According to PBEsol+SOC, SnIr2U2 in P4/mbm (remark: doubtful) has a DOS within ~0.2 eV of E_F of 1.925 states/eV per atom, a maximum local spin moment of 0.636 Bohr magnetons and a magnitude of the largest atomic orbital magnetic moment of 1.060 Bohr magnetons.
At the rMGGAC level, a thin film exposing the (11-20) face of AuLaAs (about 9 Å thick (on the ordered crystal's own axes), with Ag for the outermost Au) shows a WF of 3.73 eV.
According to HSEsol, the (110) surface of NiIr3 in Pmmm (8.7 Å film) (remark: doubtful: it includes the strain energy of another functional's geometry) has a surface energy γ of 2.77 J m-2.
According to PET-OMAD-S (machine-learned potential), Ag substituting for Au in In4Au3 in I-43d (1 in 12) has a ΔE_sub of 0.47 eV.
According to DD-PBE0, Co substituting for Cu in chalcopyrite CuBS2 (1 in 8) (remark: doubtful: the run may have ended in a false, metastable or unconverged electronic or spin state) has a calculated largest energy gap near the Fermi level of 1.040 eV and a calculated HOMO-LUMO energy gap ΔE_HL of 0.000 eV. Experimentally, undoped CuBS2 (I-42d) has a band gap of 3.61 eV (powder, UV-Vis diffuse reflectance).
At the PBEsol+DMFT level, Ni6Ta7 in R-3m shows a largest screened d-shell local moment in the paramagnetic phase of 0.081 Bohr magnetons, a largest instantaneous d-electron local moment of 1.068 Bohr magnetons and a quasiparticle mass enhancement of 1.148.
According to HSE12s, CsLiCdSe2 in I-4m2 has a m_e* of 0.22 mₑ.
According to PBEsol+DMFT, the (100) surface of Ni2PtCo in I4/mmm (3.6 Å film) has a largest screened d-shell local moment in the paramagnetic phase of 1.848 Bohr magnetons and a largest instantaneous d-electron local moment of 1.957 Bohr magnetons.
At the r²SCAN+SOC level, the (110) surface of Sr8RhAu2 in C2/m (7.6 Å film) shows a DOS within ~0.2 eV of E_F of 0.601 states/eV per atom.
According to DFT (PBEsol), a neutral Fe interstitial in RaFeTeO6 in P312 (27-atom cell) has a total spin moment m_s of the cell of 8.015 Bohr magnetons and a maximum local spin moment of 3.137 Bohr magnetons.
At the hybrid DFT (HSE06) level, LaMgSi2 in I41/amd shows a DOS within ~0.4 eV of E_F of 0.191 states/eV per atom.
According to DFT (PBEsol), Bi3Cd2Sr4Sb in Cm has a mixing enthalpy with respect to Cmc21 Sr2CdSb2 and Cmc21 Sr2CdBi2 of 0.695 meV/atom.